Simulation summary

compound  space group  system  theory  result  observed
Fe1 S1  Fmmm  -  DFT (r2SCAN)  magnetic moment 0.0 μB/atom  -
Ga2 O6 Ti1 Zn1  C2/m  -  DFT (r2SCAN)  theoretical band-gap energy 1.8 eV  -
Fe4 Pd1 Rh3  P4/mmm  -  r²SCAN+DMFT at 600 K with a fixed double counting, paramagnetic  PM-state E_gap (DMFT) 0.0 eV; largest instantaneous local magnetic moment along one axis from DMFT 2.97 μB; maximum single-axis long-lived local moment of the paramagnetic phase from DMFT 2.81 μB  -
Cu2 Mg1 S4 Sn1  Pm  -  r²SCAN+rVV10  density ρ 4.50 g cm⁻³; E_hull (compound itself excluded from the hull) 76 meV atom⁻¹; atomisation energy per atom 3.92 eV atom⁻¹  -
Al2 Co1 Se4  P-42m  -  r²SCAN+rVV10  theoretical smallest direct gap 1.09 eV  -
VCuSi2  P4/nmm  -  DFT (PBEsol)  heat of formation -0.4 eV atom⁻¹  -
ZnAl2TaS6  Imma  -  r²SCAN+rVV10  heat of formation -1.2 eV atom⁻¹  -
Hf3Ta2InGaSi  P21/m  -  DFT (r2SCAN)  magnetic moment 0.0 μB/atom  -
Fe2 Ge2 La1(103)  I4/mmm  -  DFT (r2SCAN)  work function φ 3.8 eV  -
As1 Pd1 Sc1(100)  F-43m  -  DFT (r2SCAN)  ionization potential 3.9 eV  -
Ca1 F6 Mn2  Pbcn  -  r²SCAN+U  heat of formation -3.4 eV atom⁻¹  -
Cu3 Fe1 O9 Rh4  Cmc2_1  -  r²SCAN+U  magnetic moment 0.0 μB/atom  -
BaNiO2  Cmcm  -  r²SCAN+U  heat of formation -2.0 eV atom⁻¹  -
Lu3Co4Tl3  Cmmm  double counting: fixed, kelvin: 600  PBEsol+DMFT at 600 K with a fixed double counting, paramagnetic  PM-state E_gap (DMFT) 0.0 eV; mass renormalisation factor within DMFT 2.30; DMFT Sommerfeld coefficient per mole of formula units 106.4 mJ/(mol K²); maximum single-axis long-lived local moment of the paramagnetic phase from DMFT 0.94 μB; largest instantaneous local magnetic moment along one axis from DMFT 1.63 μB  -
ZnAs2  I41/amd  -  r²SCAN+rVV10  volume per atom 22 Å3/atom  ZnAs2 (P21/c): volume 23.29 Å³/atom (diffraction)
Th2Fe2In  Cmmm  (131) surface  DFT (r2SCAN)  work function φ 3.5 eV  -